Computed values

Q: What does DFT-PBE give for a two-dimensional crystal of Ta₃S₅Te (biaxial in-plane strain ε = +2%)?
A: The mean NN distance is 2.486 angstrom, the vertical height h between the lowest and highest atoms is 3.436 angstrom, the d_min(Ta–first shell) is 2.380 angstrom and the maximum first-shell Ta–neighbour separation r_max is 2.622 angstrom.

Q: What does MACE-MPA-0 (machine-learned potential) give for TaNbMo2Ni12 in Pmm2 (-2.25% biaxial strain in the (001) plane, other dimensions held)?
A: The E_strain is 20.76 meV atom⁻¹ and the average in-plane stress (σ_xx + σ_yy)/2 (tensile > 0) is -12.92 GPa.

Q: What does SevenNet-0 (machine-learned potential) give for InGaAlN₃ in No. 8 ([100] axis strained uniaxially by +2%)?
A: The atomic volume is 12.8 Å3/atom.

Q: What does DFT-PBE give for ZrWN₂ in No. 187?
A: The atomic volume is 13.0 Å3/atom.

Q: What does DFT-PBE give for aluminum?
A: The atomic volume is 16.5 Å3/atom.
Experiment gives it a volume of 16.60 Å³/atom (diffraction).

Q: What does DFT-PBE give for Ag₇In₃ in No. 156 ([0001] axis strained uniaxially by +0.8%) (remark: doubtful: the k-mesh, or the interpolation on it, may be too coarse)?
A: The atomic volume is 20.4 Å3/atom.

Q: What does DFT-PBEsol give for Ba₂ZrTiO₆ in No. 123?
A: The density is 6.202 g/cm3, the mean NN distance is 2.173 angstrom, the unit-cell edge length a is 4.097 angstrom, the c-axis lattice parameter is 8.131 angstrom and the avg. NN distance at the Ba site (12 neighbors) is 2.890 angstrom.

Q: What does DFT-PBEsol give for ordered Sn₀.₂₅Ge₀.₃₇₅Si₀.₃₇₅ in No. 156?
A: The unit-cell edge length a is 4.096 angstrom, the c-axis lattice parameter is 13.46 angstrom, the density is 4.583 g/cm3 and the mean NN distance is 2.463 angstrom.

Task: estimate the DFT-PBEsol result for copper aluminum ditelluride in No. 160.
Answer: unit-cell edge length a 4.255 angstrom, c-axis lattice parameter 20.63 angstrom, density 5.325 g/cm3 and mean NN distance 2.549 angstrom
Experimentally, CuAlTe2 (chalcopyrite, I-42d) has a density of 5.5 g/cm³.

Q: What does DFT-PBE give for sodium oxide in No. 62 (+3% [100] uniaxial strain, lateral dimensions fixed)?
A: The E_strain is 3.268 meV atom⁻¹ and the σ_uniaxial (tensile > 0) is 2.493 GPa.

Q: What does DFT (r2SCAN) give for NaSi2 in P4132?
A: The atomic volume is 21.5 Å3/atom.

Q: What does PBE+D3 give for trigonal tellurium in No. 152 ((0001)-plane biaxial strain: +0.8%)?
A: The atomic volume is 33.7 Å3/atom.
Experiment gives unstrained Te (P3121) a volume of 33.99 Å³/atom (diffraction).

Task: estimate the DFT (LDA) result for wurtzite-derived zinc silicon nitride (at 10 GPa).
Answer: computed band gap E_g 4.00 eV

Q: What does DFT (LDA) give for HgPb3STe3 in Pmm2 (remark: doubtful: the gap is so narrow that the bands may be inverted)?
A: The m_e* is 0.14 m_e.

Task: estimate the DFT-PBEsol result for BaAl4 in I4/mmm (remark: without LO-TO splitting).
Answer: highest Γ-point phonon frequency 339 cm-1

Q: What does DFT (r2SCAN) give for Sb₂Ga₂PAs₃ in No. 6 (remark: doubtful: it includes the strain energy of another functional's geometry)?
A: The E_form is -0.16 eV atom⁻¹.

Q: What does DFT (r2SCAN) give for ordered Zr₀.₂₅Ti₀.₇₅O₂ in No. 71 ((001)-plane biaxial strain: -1%)?
A: The directionally averaged hole effective mass (harmonic mean) is 2.212 m_e, the E_strain is 4.792 meV atom⁻¹ and the average in-plane stress (σ_xx + σ_yy)/2 (tensile > 0) is -6.654 GPa.

Q: What does PBE+U give for MgCr₃O₆ in No. 65?
A: The max. atomic spin moment m_s is 3.010 μB.

Task: estimate the DFT-PBE result for rock-salt PbSe in Fm-3m.
Answer: bulk modulus B 47 GPa
In the lab, it shows a bulk modulus of 48.5 GPa.

Q: What does DFT-PBEsol give for VNbO4 in Cmmm (+3% biaxial strain in the (010) plane, other dimensions held)?
A: The net magnetic moment μ is 0.32 μB/atom.

Task: estimate the DFT (LDA) result for TiMo in No. 65.
Answer: E_form -0.13 eV atom⁻¹

Q: What does revPBE give for ordered In₀.₅Ga₀.₅ in No. 39?
A: The atomic volume is 26.4 Å3/atom.

Task: estimate the BLYP result for YBiCr2O6 in R3 (+3.6% biaxial strain in the (0001) plane, other dimensions held).
Answer: net magnetic moment μ 0.60 μB/atom

Task: estimate the DFT-PBEsol result for tantalum nitride in No. 194.
Answer: E_form -1.49 eV atom⁻¹
Experimentally, TaN (phase not stated) has a formation enthalpy of -58.2 kcal/mol (298 K).